NaLiNb2O6 (R3), -1% biaxial strain parallel to (0001) by DFT-PBEsol => hole effective mass mh* harmonically averaged over directions 2.431 m₀, total energy per atom referenced to zero strain 1.759 meV atom⁻¹, mean in-plane stress σ∥ (positive = tensile) -2.165 GPa
MnFeCo3Ni3 (P4mm) by WC => net magnetization 1.55 Bohr magnetons per atom
NiW (P4/mmm) by rSCAN => D(E) averaged from about 0.2 eV below to about 0.2 eV above EF 0.849 states/eV per atom
CdMnSe2 (Cm) by MACE-MPA-0 (machine-learned potential) => E_f -0.53 eV per atom
CsRbPtCl6 (F-43m) by DFT-PBEsol => unit-cell parameter a 10.05 Å, D_calc 4.098 g/cm3, ⟨dNN⟩ 2.596 Å, d_min(Cs–first shell) 3.558 Å, first-shell Cs bond distance (max.) 3.558 Å
Ba2CaHf3O9 (Amm2) by DFT-PBE => unit-cell parameter a 4.163 Å, lattice parameter b 5.897 Å, c-axis length 17.75 Å, D_calc 7.575 g/cm3, ⟨dNN⟩ 2.202 Å, d_min(Ba–first shell) 2.878 Å
GaAlNSb (Pmm2) by DFT-r2SCAN => E_f -0.19 eV per atom
W2Mo2SSe7 (Pm) by DFT-HSE06 => calculated direct band gap 1.589 eV
Pb4CGe3 (Amm2) by PET-OMat-S (machine-learned potential) => E_f 0.63 eV per atom
TiSnS2Se2 (P3m1), -1% biaxial strain parallel to (0001) by PBE+D3(BJ) => atomic volume 21.7 Å3/atom
MgZn2O3 (Imm2), +3.6% shear deformation between [001] and [100] by HSE06@PBE => calculated direct band gap 3.100 eV [lab value: MgZn2O3 (alloy, P63mc): band gap 3.99 eV (film, optical transmission)]
CSiO4 (F-43m) by DFT-PBEsol => calculated direct band gap 5.857 eV